* Mo2Ru3Ni [P-6m2], +4.5% shear strain between [11-20] and [1-100]: HISS density of states within about 0.2 eV of the Fermi level 0.594 states/eV per atom, spin polarisation near the Fermi level -3.03 %, largest spin moment on one atom 0.971 μB
* rhombohedral AsLaOZn [R-3m]: optB88-vdW (remark: doubtful: it includes the strain energy of another functional's geometry) formation energy -2.00 eV/atom
* orthorhombic Ca$_{2}$O$_{4}$Sn [Pbam], -1.5% biaxial strain in the (001) plane: r2SCAN+rVV10 calculated smallest direct gap 3.530 eV [expt.: unstrained Ca2O4Sn (Pbam): band gap = 5.05 eV]
* orthorhombic AuIn$_{4}$ [Ccce]: HISS calculated band gap 0.00 eV
* orthorhombic Al$_{3}$BP$_{3}$Sb [Pmm2]: PET-MAD-S 1.6 (machine-learned potential) lowest optical phonon at the zone centre (negative if imaginary) 70.91 cm⁻¹
* hexagonal AgBiSr [P6$_{3}$/mmc]: PBEsol (remark: without LO-TO splitting) highest zone-center phonon 139 cm-1
* tetragonal H$_{2}$LuO$_{2}$Y [P-4m2], on the lattice of LaYO2H2: vdW-DF2 calculated smallest direct gap 3.892 eV
* HfNbBN [R3m]: PBEsol resistivity times mean free path, ρλ (mean over directions) 10.41 10⁻¹⁶ Ω m², resistivity times mean free path, ρλ (in the basal plane) 10.77 10⁻¹⁶ Ω m², resistivity times mean free path, ρλ (along c) 9.742 10⁻¹⁶ Ω m², Poisson's ratio (Hill average) 0.243, longitudinal speed of sound in a polycrystal 6.702 km/s, transverse speed of sound in a polycrystal 3.903 km/s
* tetragonal EuLaPo$_{2}$ [P4/mmm], +0.75% shear strain between [001] and [100]: PBEsol+SOC magnetic moment 1.75 μB/atom
* Ti2Al [P63/mmc]: LDA formation energy -0.33 eV/atom
* tetragonal CuRhZn$_{2}$ [P4mm]: RPA@r2SCAN formation energy -0.17 eV/atom
* stannite CuGaS$_{4}$Zn$_{2}$: r2SCAN+D3(BJ) volume 18.8 Å³/atom [expt.: volume = 19.03 Å³/atom (299 K, diffraction)]
* cubic AgSn$_{2}$ [Fm-3m], +1.6% biaxial strain in the (111) plane, other dimensions held: r2SCAN (remark: without LO-TO splitting) highest zone-center phonon 108 cm-1
* cubic InRh$_{2}$Zn [Fm-3m]: HSE06 volume 14.9 Å³/atom
* Hf2PdSb3 [P-4m2]: r2SCAN resistivity at 300 K 42.5 μΩ cm
* orthorhombic AgAl$_{5}$ [Pmmm]: EAM (force field) lowest optical phonon at the zone centre (negative if imaginary) 68.61 cm⁻¹